Simulation summary

Ruddlesden-Popper strontium orthotitanate in I4/mmm, under +4.5% shear between [110] and [001] by HSE06 -> average nearest-neighbor distance 2.107 Å, shortest center-to-vertex distance in the Ti coordination polyhedron 1.943 Å, distance from Ti to its farthest first-shell neighbor 1.975 Å
CuInSbS4 in Imma by r²SCAN -> K_0 76 GPa
cubic potassium hexabromoiridate(IV) by r²SCAN -> cell length a 10.30 Å, theoretical density 4.564 g/cm³, average nearest-neighbor distance 2.737 Å [measured: a = 10.267 Å (200 K, neutron powder diffraction)]
MgTiO3 (magnesium titanate) in P4mm by MS2 (remark: doubtful) -> electron effective mass 1.01 m₀
CdSnN2 (cadmium tin nitride) in I41/amd by PBEsol -> elastic stiffness c33 179.7 GPa, elastic stiffness c44 89.27 GPa, Voigt-Reuss-Hill Poisson ratio ν_VRH 0.292, v_L (polycrystal) 5.467 km/s, isotropic aggregate V_S 2.964 km/s, elastic-constant Debye temperature T_D 419.9 K
Al2Ge2O7 in C2/m, at 9 GPa by DSH -> calculated minimum direct band gap 7.782 eV
Ta3NbMo2 in I4/mmm, I4/mmm ordering, 56% unlike pairs by PBEsol -> cell volume per atom 16.7 A^3/atom
Pt3SSe5 in P31m, under uniaxial strain of +1% in the [11-20] direction by vdW-DF3-opt1 -> cell volume per atom 19.8 A^3/atom
Cs4CdZnGe2 in C2/m, (001) in-plane biaxial strain of -3% by HSE06 -> calculated minimum direct band gap 0.914 eV
MgIn2Se2Te2 in C2, (001) in-plane biaxial strain of -2.4% by r²SCAN -> electron effective mass 0.18 m₀
Ca2BiSbO6 in R-3 by PBEsol+D3 -> electron effective mass 0.60 m₀
CoPt2Cu2 in P-3m1 by AM05 -> magnetic moment 0.43 μB/atom